First-principles data

We ran r2SCAN meta-GGA on Cr2SnS4 (space group Imma) and found that its ρ_calc is 4.16 g/cm^3, its formation energy ΔEcp relative to the most competing phases is 90 meV/atom, its E_coh is 3.95 eV/atom and its density of states at the Fermi level is 0.06 per eV per atom.

We ran GGA-PBE on MnNi₄Al (space group Cmcm, No. 63) and found that its theoretical bandgap energy is 0.00 eV.

When RbBaCuC₄ (space group I4mm, No. 107) is calculated with r2SCAN meta-GGA, the heat of formation is 0.16 eV/atom.

We ran r2SCAN meta-GGA on Sc3MnC4 (space group Immm) (no spin) and found that its V/N is 11.1 Å³ per atom.

When Cu₃InI₆ (space group P3̄1m, No. 162) is calculated with r2SCAN+rVV10, the theoretical bandgap energy is 0.60 eV.

When Ba₃RhSe₅ (space group P6₃/mcm, No. 193) is calculated with r2SCAN meta-GGA, the total magnetic moment per atom is 0.00 μB per atom.

We ran HSE06 hybrid DFT on Li₇Mg₃Si₂ (space group P3̄m1, No. 164) and found that its total magnetic moment per atom is 0.00 μB per atom.

When Tl4GeTe3 (space group Cc) is calculated with r2SCAN+rVV10, the heat of formation is -0.26 eV/atom.

Measurements on KCr3O8 (C2/m) find a volume of 14.85 Å³/atom (diffraction). We ran r2SCAN+U on KCr₃O₈ (space group P3̄m1, No. 164) and found that its V/N is 15.0 Å³ per atom.

We ran HSE06 hybrid DFT on Ba₂SrWO₆ (space group C2/m, No. 12) and found that its theoretical minimum direct band gap is 4.45 eV and its theoretical band-gap energy (incl. SOC) is 4.30 eV.

When BaCaTi₂O₅ (space group P4/mmm, No. 123) is calculated with r2SCAN+U (remark: the magnetic order is undecided), the largest site-resolved magnetic moment is 0.30 μB, the μ0M is 0.00 T, the abs((N_↑ − N_↓)/(N_↑ + N_↓)) at EF is 0.0 % and the lowest energy among non-FM spin configurations, referenced to FM is -2.5 meV per magnetic atom.

When Ag₂Pb₂S₃ (space group I2₁3, No. 199) is calculated with r2SCAN+rVV10, the heat of formation is -0.26 eV/atom.

We ran r2SCAN+rVV10 on H3SiAsO6 (space group P63) and found that its total magnetic moment per atom is 0.00 μB per atom.

When BeCO₃ (space group Fddd, No. 70) is calculated with HSE06 hybrid DFT, the theoretical minimum direct band gap is 7.79 eV.

When CrS (monoclinic, C2/c) is measured, the ordered moment is 3.4 μB (for Cr, neutron diffraction). When CrS (space group Fm-3m) is calculated with r2SCAN meta-GGA, the largest site-resolved magnetic moment is 3.46 μB, the μ0M is 0.00 T, the abs((N_↑ − N_↓)/(N_↑ + N_↓)) at EF is 0.0 % and the lowest energy among non-FM spin configurations, referenced to FM is -72 meV per magnetic atom.

When Cu₃O₄ (space group Fm3̄m, No. 225) is calculated with r2SCAN meta-GGA, the theoretical bandgap energy is 0.00 eV.